Experiment gives CdTiO3 (Pnma) a band gap of 2.8 eV (powder, diffuse reflectance). Within LDA, CdTiO₃ in I4/mcm is found to have a computed bandgap energy of 1.66 eV. Within GW (G0W0@r2SCAN), SnClI3 in P63mc is found to have a computed bandgap energy of 4.11 eV.